Task: estimate the vdW-DF-cx result for HfSnS4 (P-3m1) (+1.2% biaxial strain in the (0001) plane).
Answer: atomic volume 23 A^3/atom

Experiment gives HfSiSe (P4/nmm) a volume of 18.27 Å³/atom (diffraction).
Q: What does vdW-DF-cx give for HfSiSe (P4/nmm, #129)?
A: The atomic volume is 18 A^3/atom.

Q: What does GFN1-xTB (tight binding) give for Ti5NbN6 (P-3m1, #164) (+1.5% uniaxial strain along [1-100])?
A: The atomic volume is 9 A^3/atom.

Task: estimate the DFT (PBE) result for NaLiSb2F12 (R-3m, #166) (+0.8% biaxial strain in the (10-10) plane).
Answer: atomic volume 17 A^3/atom